| formula | symmetry | case | measured | method | remark | result |
|---|---|---|---|---|---|---|
| ordered Cd0.25Mg0.75O | R-3m | - | - | AK13 | - | mean electronic relative permittivity 3.327; long-wavelength refractive index (mean over directions) 1.824; birefringence (extraordinary less ordinary index) 0.009 |
| MgTe2Ti | P6_3/mmc | on the lattice of MgZrTe2 | - | DFT-r2SCAN | doubtful: the gap is so narrow that the bands may be crossed or inverted | calculated smallest direct gap 0.173 eV |
| T′-La2CuO4 | I4/mmm | +1.6% biaxial strain in the (100) plane | unstrained La2CuO4 (Cmce): volume 13.58 Å³/atom (diffraction) | DFT-PBEsol | - | volume 14.3 Å³ per atom |
| AlBeIrTi | F-43m | - | - | DFT-HSE06 | - | density 8.723 g/cm³; mean distance to the nearest neighbour 2.575 Å; lattice constant a 5.946 Å; mean distance from the Be site to its 8 nearest neighbours 2.575 Å |
| B4VW | Pmmm | +1% uniaxial strain along [100] | - | HISS+SOC | - | volume 8.1 Å³ per atom |
| Pd3S | Cmcm | +3% uniaxial strain along [100] | unstrained Pd3S (Ama2): density 9.57 g/cm³ (single crystal, calculated from measured cell, X-ray) | DFT-r2SCAN | - | lattice constant a 7.579 Å; lattice constant b 5.315 Å; lattice constant c 6.260 Å; density 9.253 g/cm³; mean distance to the nearest neighbour 2.312 Å; shortest distance from S to its first shell of neighbours 2.291 Å |
| Cd3S2Se | C2/c | - | - | DFT-r2SCAN | - | calculated smallest direct gap 0.317 eV |
| Nb3SnS5Se3 | P3m1 | - | - | GFN1-xTB (tight binding) | doubtful: it relaxed to a cell whose proportions differ from the given one's by over 8% | volume 17.0 Å³ per atom |
| Ca4AgTiN2 | Amm2 | - | - | DFT-r2SCAN | - | energy of formation -0.46 eV per atom |
| ordered Hf0.5Ti0.5O2 | Cmmm | on the lattice of HfGeO4 | - | DD-RSH-CAM | - | calculated smallest direct gap 5.033 eV |
| Pt7Pd2 | P-62m | - | - | PET-OMat-S (machine-learned potential) | - | lowest optical phonon at the zone centre (negative if imaginary) -49.66 cm⁻¹ |
| CN2Nb2V | P-3m1 | - | - | TPSS | - | energy of formation -0.91 eV per atom |